alpha-(O2)AuF6: theory against experiment

Volume: calculated: optB88-vdW 12.54 Å³/atom; HSE06+D3(BJ) 13.88 Å³/atom; r2SCAN+D3(BJ)-ATM 13.15 Å³/atom; rVV10 13.22 Å³/atom; r2SCAN+rVV10 12.58 Å³/atom; r2SCAN+D3(BJ) 12.52 Å³/atom; vdW-DF-C09 12.52 Å³/atom; rev-vdW-DF2 12.97 Å³/atom | experiment: 13.06 Å³/atom (diffraction); 13.27 Å³/atom (diffraction)